hexagonal Pr4Th6H6Se15 (space group P63/m) by HSE06 (remark: 4f levels left out) -> theoretical minimum direct band gap 1.88 eV
cubic Zr3Ni2Zn (space group Fd-3m) by r2SCAN -> volume 16.8 Å³ per atom
(0001)-oriented hexagonal ThGa2Si2 surface (space group P63/mmc) by r2SCAN -> surface energy 0.83 J/m²
tetragonal Mn15O16 (space group I41/amd) by r2SCAN+U -> total magnetic moment per atom 0.10 μB/atom
(0 0 1)-oriented tetragonal Cs4MgAl3Si4 surface (space group P-42m) by r2SCAN -> surface energy 0.04 J/m²
trigonal MgAl2ON2HF (space group P-3m1) by r2SCAN+rVV10 -> ρ 2.86 g/cm3, energy relative to competing phases 89 meV/atom, crystal binding energy relative to isolated atoms 5.25 eV/atom
(3 1 0)-oriented tetragonal Co3In6Te surface (space group I4/mmm) by PET-MAD, on structures that it relaxed and DFT didn't (remark: on (310), C next to Co, O to In) -> MLIP activation barrier E_a for CO2 dissociation from the gas phase at MLIP-optimized geometries 0.43 eV, ΔE‡(CO2* dissociation, MLIP//MLIP) 0.74 eV, MLIP transition-state energy for CO2 dissociation on MLIP-relaxed structures 0.43 eV, MLIP energy of adjacent coadsorbed CO2 fragments (MLIP-relaxed structures) -0.18 eV
orthorhombic BaVO2(SeO3)F (space group Pbca) by r2SCAN -> incompressibility 44 GPa
triclinic Cu5In17Se28 (space group P1), neutral point defect v_Cu by r2SCAN+rVV10 -> change in total supercell magnetisation on introducing a vacancy 0.52 μ_B
triclinic Sc17RuTaMo2O36 (space group P1) by r2SCAN -> volume 11.3 Å³ per atom
monoclinic Au6AlSe2 (space group C2) by RPBE (remark: on (001)) -> potential of zero charge (RPBE) 0.74 V, areal double-layer capacitance C_dl from DFT-RPBE 13.5 μF/cm²
Na3CuGeSi3 (space group Pmn21) by r2SCAN -> ρ 2.83 g/cm3, crystal binding energy relative to isolated atoms 3.20 eV/atom, density of states at the Fermi level 0.037 per eV per atom
Ti5N4 (space group I4/m), (001) surface by PBEsol -> surface energy 1.63 J/m²
cubic Ca4Ru6O19 (space group I23) by r2SCAN -> ρ 4.76 g/cm3, energy relative to competing phases 60 meV/atom, crystal binding energy relative to isolated atoms 5.17 eV/atom
orthorhombic Li2SiSe3 (space group Cmc21) by r2SCAN+rVV10 -> total magnetic moment per atom 0.00 μB/atom
Ti12O23(O2) (space group Cm) by r2SCAN -> E-modulus 180 GPa
K2ReO4 (space group I4/mmm) by r2SCAN -> highest magnetic moment on any atom 0.25 μ_B, magnetization 0.00 T, energy by which FM order is favored over the best competing order -21 meV per magnetic atom
(10-17)-oriented rhombohedral Gd4HfN5 surface (space group R-3m) by r2SCAN -> surface energy 1.32 J/m²
monoclinic AlO(OH) (space group Cm) by r2SCAN -> volume 8.2 Å³ per atom [measured: AlO(OH) (Pnma): volume = 7.38 Å³/atom (diffraction)]
trigonal InHf3Se6 (space group P-31m) by r2SCAN+rVV10 -> enthalpy of formation -1.33 eV/atom
B2 RhAl by r2SCAN -> ρ 8.18 g/cm3, energy relative to competing phases -177 meV/atom, crystal binding energy relative to isolated atoms 5.68 eV/atom, density of states at the Fermi level 0.22 per eV per atom [measured: density = 8.1 g/cm³ (X-ray)]
LiCaMgAl2SbTe4 (space group P1) by r2SCAN+rVV10 -> shear modulus G 11 GPa, E-modulus 29 GPa
rhombohedral BeO (space group R3m) by r2SCAN -> shear modulus G 167 GPa, E-modulus 402 GPa [measured: BeO (P63mc): shear modulus = 145 GPa (ceramic, Thermalox grade, sample density 2.84 g/cm3), Young's modulus = 400 GPa (ceramic, hot pressed)]
orthorhombic AgCu3I4 (space group Pmn21) by r2SCAN -> volume 29.2 Å³ per atom
orthorhombic NaGaTi2O6 (space group Cmcm) by r2SCAN+rVV10 -> enthalpy of formation -2.84 eV/atom
orthorhombic GdTeBr (space group Pnma) by r2SCAN+rVV10 -> highest magnetic moment on any atom 7.02 μ_B, magnetization 0.00 T, energy by which FM order is favored over the best competing order -1 meV per magnetic atom
monoclinic LiGa3Al2Te2Se6 (space group C2) by r2SCAN+rVV10 -> volume 25.7 Å³ per atom
cubic GeAs2O7 (space group Pa-3) by r2SCAN -> volume 13.1 Å³ per atom
triclinic TlBi7Ga15IrO36 (space group P1) by r2SCANh (remark: the magnetic order is undecided) -> highest magnetic moment on any atom 0.48 μ_B, magnetization 0.03 T
ZrMo2O8 (space group Pmn21) by a search for surface states (r2SCAN) (remark: may differ on a face or cut of like energy; a learned potential puts a cut that couldn't be used 0.09 J/m² lower) -> theoretical energy depth to which empty surface states extend into the bandgap 0.01 eV, theoretical extension of filled surface states into the gap from the valence band edge 1.10 eV, theoretical combined extension of occupied and unoccupied surface states into the gap 1.11 eV
trigonal Sb4As2Te2Se (space group P-3m1) by r2SCAN+rVV10 -> ρ 6.22 g/cm3, energy relative to competing phases 28 meV/atom, crystal binding energy relative to isolated atoms 2.86 eV/atom, density of states at the Fermi level 0.06 per eV per atom
orthorhombic MgSiP2 (space group Pmc21) by r2SCAN -> ρ 2.27 g/cm3, crystal binding energy relative to isolated atoms 3.76 eV/atom [measured: MgSiP2 (chalcopyrite, I-42d): density = 2.3 g/cm³ (298 K, X-ray)]